Simulation summary

With HSE06, we obtain for ZrZnInAl in Pmmm an average volume per atom of 18 Å3/atom. With MACE-MPA-0+D3(BJ) (machine-learned potential), we obtain for SrRuTeO6 in P312 an average volume per atom of 14 Å3/atom. With r2SCAN, we obtain for 2H-AlCuO2 (under uniaxial strain of +0.8% in the [11-20] direction) an average volume per atom of 10 Å3/atom. Measurements on unstrained AlCuO2 (P63/mmc) find a volume of 9.99 Å³/atom (diffraction). Calculations on Zr7Sc in Immm with PBEsol yield an average volume per atom of 23 Å3/atom. With PET-OMAD-S (machine-learned potential), we obtain for Cd3Mg3S4Se2 in P3m1 an average volume per atom of 25 Å3/atom. With PET-OMat-S (machine-learned potential), we obtain for Fe3PdNi12 in P4/mmm an average volume per atom of 11 Å3/atom. With r2SCAN, we obtain for Sn2Zn2Rb3Cs in Pm an average volume per atom of 41 Å3/atom. With r2SCAN, we obtain for PdCuAuIn in Pmmm (at 1.5 GPa) an average volume per atom of 16 Å3/atom.